L12 Pt<sub>3</sub>Ti by rSCAN -> incompressibility 258 GPa
L12 PtNi<sub>3</sub> by PBE -> incompressibility 204 GPa
HfSeTe (P3m1) by PBE+D3(BJ) -> incompressibility 32 GPa
ordered Mg<sub>0.75</sub>Zn<sub>0.25</sub>O (Pm-3m) by PBEsol -> incompressibility 168 GPa
NiCoHfSi<sub>2</sub> (P4<sub>2</sub>/mmc) by MACE-MPA-0 (machine-learned potential) -> incompressibility 175 GPa
ordered Nb<sub>1.5</sub>Ta<sub>1.5</sub>Al (R32) by PET-OMAD-S (machine-learned potential) -> incompressibility 154 GPa
InGaScAlSe6 (Cm) by SevenNet-0 (machine-learned potential) -> incompressibility 35 GPa
PdTh<sub>2</sub> (I4/mcm) by MACE-MPA-0 (machine-learned potential) -> incompressibility 81 GPa
AlBNAs (P-6m2) by rVV10 (remark: doubtful: it relaxed to a cell whose proportions differ from the given one's by over 8%) -> incompressibility 69 GPa
Ti2Ga2SnGe (P4mm) by SevenNet-l3i5 (machine-learned potential) -> incompressibility 84 GPa
C40 VSi2 (P6222) by LDA -> incompressibility 193 GPa; vs expt.: bulk modulus = 167.2 GPa (single crystal, Hill average of measured single-crystal elastic constants)
NbTaNa<sub>2</sub>O<sub>6</sub> (R3) by SevenNet-0 (machine-learned potential) -> incompressibility 111 GPa
PtPdTi<sub>2</sub> (Pmm2) by EAM (force field) -> incompressibility 152 GPa
Co<sub>6</sub>ZrSi<sub>6</sub> (P6/mmm) by MACE-MPA-0 (machine-learned potential) -> incompressibility 202 GPa
InSc<sub>3</sub>O<sub>6</sub> (Pc) by SevenNet-0+D3(BJ) (machine-learned potential) -> incompressibility 172 GPa
InBP<sub>2</sub> (P-4m2) by PET-OMAD-S (machine-learned potential) -> incompressibility 100 GPa
HfZn3 (I4/mmm) by MACE-MPA-0 (machine-learned potential) -> incompressibility 103 GPa
AlGa<sub>2</sub>PAs<sub>2</sub> (I-4m2) by GFN1-xTB (tight binding) -> incompressibility 63 GPa
FeCoNi2 (Pmmm) by EAM (force field) -> incompressibility 163 GPa
AgBiPI (R3m) by MACE-MPA-0+D3(BJ) (machine-learned potential) -> incompressibility 42 GPa
4H-Ag (P6<sub>3</sub>/mmc) by PET-OMat-S (machine-learned potential) -> incompressibility 88 GPa; vs expt.: Ag (fcc, Fm-3m): bulk modulus = 100 GPa
Co<sub>4</sub>YCeSi<sub>4</sub> (C2/m) by PET-OMat-S (machine-learned potential) -> incompressibility 139 GPa
SnMgCS (R3m) by PET-MAD-S 1.6 (machine-learned potential) -> incompressibility 55 GPa
ordered Ge<sub>1.5</sub>Si<sub>1.5</sub>N<sub>4</sub> (R-3m) by PET-OMAD-S+D3(BJ) (machine-learned potential) -> incompressibility 270 GPa
ZrSSe (P3m1), cell parameters taken from SnSSe by PBE+D3(BJ) -> incompressibility 33 GPa
Au2GeS3 (Fdd2) by PET-OMat-S (machine-learned potential) -> incompressibility 28 GPa
NbRbS<sub>3</sub> (Amm2) by PBEsol -> incompressibility 41 GPa
Ti<sub>2</sub>N<sub>2</sub>ClBr (Pmm2) by SevenNet-0+D3(BJ) (machine-learned potential) -> incompressibility 44 GPa
Cd<sub>3</sub>PAs (Pmm2) by PET-OMAD-S (machine-learned potential) -> incompressibility 55 GPa
ZnNi<sub>2</sub>Si (Fm-3m) by PBEsol -> incompressibility 199 GPa
AlGa<sub>2</sub>N<sub>3</sub> (P-3m1) by PET-OMat-S (machine-learned potential) -> incompressibility 213 GPa
ZnGeN<sub>2</sub> (R3m) by PET-OMAD-S+D3(BJ) (machine-learned potential) -> incompressibility 167 GPa